{"compound": "Mg4InTe30O65", "space_group": "R-3", "method": "r2SCAN", "remark": "the magnetic order is undecided", "largest atomic moment [μB]": 0.02, "magnetisation [T]": 0.01, "size of the spin polarisation at Fermi level [%]": 20}
{"compound": "Mg2CoNiIr2", "space_group": "Ama2, No. 40", "method": "r2SCAN", "largest atomic moment [μB]": 1.73, "lead of parallel spins over the best other order [meV per magnetic atom]": -58}
{"compound": "Y3Sc2Ge3", "space_group": "P6_3/mcm, No. 193", "method": "r2SCAN", "remark": "the magnetic order is undecided", "largest atomic moment [μB]": 0.15, "magnetisation [T]": 0.04, "size of the spin polarisation at Fermi level [%]": 19, "lead of parallel spins over the best other order [meV per magnetic atom]": 3}
{"compound": "La2CuGaO6", "space_group": "R-3, No. 148", "method": "r2SCAN", "largest atomic moment [μB]": 0.99, "magnetisation [T]": 0.00, "lead of parallel spins over the best other order [meV per magnetic atom]": -48}
{"compound": "Cs2MnSe2", "space_group": "P42/m", "method": "r2SCAN+rVV10", "largest atomic moment [μB]": 4.19, "magnetisation [T]": 0.00, "lead of parallel spins over the best other order [meV per magnetic atom]": -126}
{"compound": "Fe3Co4Si", "space_group": "Im-3m, No. 229", "method": "r2SCAN", "largest atomic moment [μB]": 3.10, "magnetisation [T]": 2.02, "size of the spin polarisation at Fermi level [%]": 8, "lead of parallel spins over the best other order [meV per magnetic atom]": 197}
{"compound": "Ba3Fe2O6", "space_group": "I4/mmm", "method": "r2SCAN+U", "largest atomic moment [μB]": 3.72, "magnetisation [T]": 0.00, "lead of parallel spins over the best other order [meV per magnetic atom]": -168}
{"compound": "NbTe2", "space_group": "P63/mmc", "method": "r2SCAN+rVV10", "remark": "the magnetic order is undecided", "largest atomic moment [μB]": 0.63, "magnetisation [T]": 0.12, "size of the spin polarisation at Fermi level [%]": 31, "lead of parallel spins over the best other order [meV per magnetic atom]": 0.0}
{"compound": "Co5Ni2Pt5", "space_group": "P2_1/m, No. 11", "method": "r2SCAN", "largest atomic moment [μB]": 2.24, "magnetisation [T]": 1.06, "size of the spin polarisation at Fermi level [%]": 63, "lead of parallel spins over the best other order [meV per magnetic atom]": 40}
{"compound": "LiCu5Pt6O12", "space_group": "P2/m, No. 10", "method": "r2SCAN", "largest atomic moment [μB]": 0.57, "magnetisation [T]": 0.03, "size of the spin polarisation at Fermi level [%]": 15, "lead of parallel spins over the best other order [meV per magnetic atom]": -19}
{"compound": "Mn3Rh4Pd2Ga2Ge", "space_group": "P2_1/m, No. 11", "method": "r2SCAN", "largest atomic moment [μB]": 4.01, "magnetisation [T]": 0.92, "size of the spin polarisation at Fermi level [%]": 28, "lead of parallel spins over the best other order [meV per magnetic atom]": 13}
{"compound": "AgCuReCl6", "space_group": "P2_1, No. 4", "method": "r2SCAN+rVV10", "largest atomic moment [μB]": 1.71, "magnetisation [T]": 0.00, "lead of parallel spins over the best other order [meV per magnetic atom]": -15}
{"compound": "V2(PO4)3", "space_group": "R-3, No. 148", "method": "r2SCAN+U", "remark": "the magnetic order is undecided", "largest atomic moment [μB]": 0.81, "magnetisation [T]": 0.05, "lead of parallel spins over the best other order [meV per magnetic atom]": 0.0}
{"compound": "BaMn2Bi2", "space_group": "I4/mmm", "method": "r2SCAN+rVV10", "largest atomic moment [μB]": 4.25, "magnetisation [T]": 0.00, "lead of parallel spins over the best other order [meV per magnetic atom]": -260, "experiment": "ordered moment = 3.83 μB (for Mn, at 4 K, by neutron diffraction, on a single crystal)"}
{"compound": "MnIrB2", "space_group": "Amm2, No. 38", "method": "r2SCAN", "largest atomic moment [μB]": 3.06, "magnetisation [T]": 1.01, "size of the spin polarisation at Fermi level [%]": 25, "lead of parallel spins over the best other order [meV per magnetic atom]": 91}
{"compound": "NiAg6Au17", "space_group": "Immm", "method": "r2SCAN", "remark": "the magnetic order is undecided", "largest atomic moment [μB]": 0.14, "magnetisation [T]": 0.00, "size of the spin polarisation at Fermi level [%]": 3, "lead of parallel spins over the best other order [meV per magnetic atom]": 0.0}
{"compound": "Mn3Ge2O(PO4)6", "space_group": "R-3, No. 148", "method": "r2SCAN+U", "largest atomic moment [μB]": 2.56, "magnetisation [T]": 0.00, "lead of parallel spins over the best other order [meV per magnetic atom]": -7}
{"compound": "Fe4CoSn4", "space_group": "I4/m, No. 87", "method": "r2SCAN", "largest atomic moment [μB]": 2.68, "magnetisation [T]": 0.00, "size of the spin polarisation at Fermi level [%]": 0.00, "lead of parallel spins over the best other order [meV per magnetic atom]": -20.2}
{"compound": "Ga5Ti6O16", "space_group": "R-3m, No. 166", "method": "r2SCAN", "remark": "the magnetic order is undecided", "largest atomic moment [μB]": 0.51, "magnetisation [T]": 0.00, "size of the spin polarisation at Fermi level [%]": 0.00, "lead of parallel spins over the best other order [meV per magnetic atom]": -2}
{"compound": "La5Re2Si2Sb2O3Br", "space_group": "P4/nmm, No. 129", "method": "r2SCAN+rVV10", "remark": "the magnetic order is undecided", "largest atomic moment [μB]": 0.14, "magnetisation [T]": 0.00, "size of the spin polarisation at Fermi level [%]": 0.00, "lead of parallel spins over the best other order [meV per magnetic atom]": 0.0}
{"compound": "CaGdGaHfO6", "space_group": "Pc", "method": "r2SCAN", "remark": "the magnetic order is undecided", "largest atomic moment [μB]": 6.86, "magnetisation [T]": 0.68, "lead of parallel spins over the best other order [meV per magnetic atom]": 0.0}
{"compound": "TaCoNi2", "space_group": "I4/mmm, No. 139", "method": "r2SCAN", "largest atomic moment [μB]": 1.28, "magnetisation [T]": 0.00, "size of the spin polarisation at Fermi level [%]": 0.00, "lead of parallel spins over the best other order [meV per magnetic atom]": -35}
{"compound": "Sr2CoMnSi2O10", "space_group": "P-1, No. 2", "method": "r2SCAN", "largest atomic moment [μB]": 2.38, "magnetisation [T]": 0.00, "lead of parallel spins over the best other order [meV per magnetic atom]": -62}
{"compound": "Ni5SnO8", "space_group": "Cmmm, No. 65", "method": "r2SCAN+U", "largest atomic moment [μB]": 1.67, "magnetisation [T]": 0.00, "lead of parallel spins over the best other order [meV per magnetic atom]": -95}
{"compound": "Cu5FeS4", "space_group": "R3m", "method": "r2SCAN", "largest atomic moment [μB]": 3.37, "magnetisation [T]": 0.00, "lead of parallel spins over the best other order [meV per magnetic atom]": -88.1}
{"compound": "TaFeCo2", "space_group": "P4/mmm, No. 123", "method": "r2SCAN", "largest atomic moment [μB]": 3.15, "magnetisation [T]": 1.47, "size of the spin polarisation at Fermi level [%]": 23, "lead of parallel spins over the best other order [meV per magnetic atom]": 10}
{"compound": "NaSc6OsI12", "space_group": "R-3, No. 148", "method": "r2SCAN", "remark": "the magnetic order is undecided", "largest atomic moment [μB]": 0.24, "magnetisation [T]": 0.00}
{"compound": "VW6O12", "space_group": "R-3, No. 148", "method": "r2SCAN", "remark": "the magnetic order is undecided", "largest atomic moment [μB]": 1.87, "magnetisation [T]": 0.00, "lead of parallel spins over the best other order [meV per magnetic atom]": -10}
{"compound": "Li7CaCo10Al12", "space_group": "Amm2, No. 38", "method": "r2SCAN", "remark": "the magnetic order is undecided", "largest atomic moment [μB]": 0.82, "magnetisation [T]": 0.00, "size of the spin polarisation at Fermi level [%]": 0.00}
{"compound": "YFe3", "space_group": "R-3m, No. 166", "method": "r2SCAN", "largest atomic moment [μB]": 2.69, "magnetisation [T]": 1.20, "size of the spin polarisation at Fermi level [%]": 46, "lead of parallel spins over the best other order [meV per magnetic atom]": 103, "experiment": "ordered moment = 1.77 μB (polycrystal, for Fe, 2 K, mean over Fe sites), saturation moment per atom = 1.31 μB"}
{"compound": "GdAlO3", "space_group": "R-3c", "method": "r2SCAN", "largest atomic moment [μB]": 6.87, "magnetisation [T]": 0.00, "lead of parallel spins over the best other order [meV per magnetic atom]": -2, "experiment": "GdAlO3 (Pnma): ordered moment = 6.1 μB (for Gd, below 0.83 of the Néel temperature, neutron diffraction)"}
{"compound": "CoNiBeSi", "space_group": "F-43m, No. 216", "method": "BEEF-vdW", "remark": "the magnetic order is undecided", "largest atomic moment [μB]": 0.60, "magnetisation [T]": 0.24, "size of the spin polarisation at Fermi level [%]": 20, "lead of parallel spins over the best other order [meV per magnetic atom]": 14}